{"formula": "CaF2", "sg": "Fm-3m, #225", "case": "ε_biax = +1.5% in the (110) plane", "xc": "SCAN+rVV10", "volume [Å³ per atom]": 13.5, "experimental value": "unstrained CaF2 (Fm-3m): volume = 13.50 Å³/atom (100 K, diffraction)"}